Computed values

## monoclinic Fe6CoNi2Pd3 (C2/m)
PBEsol results
volume: 12.1 Å³/atom

## GdAlO3 (R-3c)
PBEsol results
volume: 10.2 Å³/atom
experimental value: GdAlO3 (Pnma): volume = 10.38 Å³/atom (295 K, diffraction)

## monoclinic CaFe2I6 (C2/m)
r2SCAN+rVV10 results
volume: 34.7 Å³/atom

## monoclinic GaIn2BP4 (Pm)
PBEsol results
volume: 19.9 Å³/atom

## rhombohedral RbNaLiSb (R3m)
PBEsol results
volume: 34.6 Å³/atom

## In2Al3As3P2 (R3m)
PET-OMAD-S (machine-learned potential) results
volume: 23.9 Å³/atom

## cubic PtRu3 (Pm-3m)
AM05+SOC results
volume: 13.5 Å³/atom

## tetragonal Cd2SiS4 (I-42m)
MACE-MPA-0+D3(BJ) (machine-learned potential) results
volume: 23.8 Å³/atom

## tetragonal SrZnSi3 (I4mm)
PBEsol results
volume: 18.8 Å³/atom

## rhombohedral Cs2K2ZnBi2 (R-3m)
LDA results
volume: 44.2 Å³/atom

## tetragonal ZrTiCu4In2 (P4/mmm)
PBEsol results
volume: 15.3 Å³/atom

## Zr2C (P-3m1)
OFR2 results
volume: 17.1 Å³/atom

## orthorhombic B3As2Sb (Imm2), -1.5% uniaxial strain along [010]
r2SCAN results
volume: 14.9 Å³/atom

## orthorhombic Co4HfTaSi4 (Cmmm)
mBEEF results
volume: 12.5 Å³/atom

## cubic NiCuAl2 (Fm-3m)
rSCAN results
volume: 12.2 Å³/atom

## Y3PTe2 (P-3m1)
PBEsol results
volume: 26.0 Å³/atom

## rhombohedral V2CSn (R-3m)
LDA results
volume: 13.0 Å³/atom

## tetragonal Ba2LuO3F (P4/nmm)
SOGGA results
volume: 17.5 Å³/atom

## RuO2 (P42/mnm)
r2SCAN results
volume: 10.4 Å³/atom
experimental value: volume = 10.46 Å³/atom (diffraction)

## orthorhombic YAlO3 (Pnma), at 3 GPa
LDA results
volume: 9.7 Å³/atom
experimental value: YAlO3 (P63/mmc) at ambient pressure: volume = 12.34 Å³/atom (diffraction)

## tetragonal NaSr2Nb3O10 (P4/mmm)
SevenNet-l3i5 (machine-learned potential) results
volume: 15.1 Å³/atom

## monoclinic NaSr2AcTe2Se2 (P2/m), +3% uniaxial strain along [010]
PET-OMat-S (machine-learned potential) results
volume: 34.7 Å³/atom

## tetragonal AgCuCdGeS4 (I-4)
r2SCAN results
volume: 21.3 Å³/atom

## rhombohedral Sc2Bi3Sb3S12 (R3)
r2SCAN results
volume: 26.5 Å³/atom